First-principles data

formula & space group & experiment & method & average volume per atom [Å3/atom] \\
\hline
trigonal BaMg2Sb2 & P-3m1, No. 164 & volume 31.92 Å³/atom (diffraction) & r2SCAN+rVV10 & 32.1 \\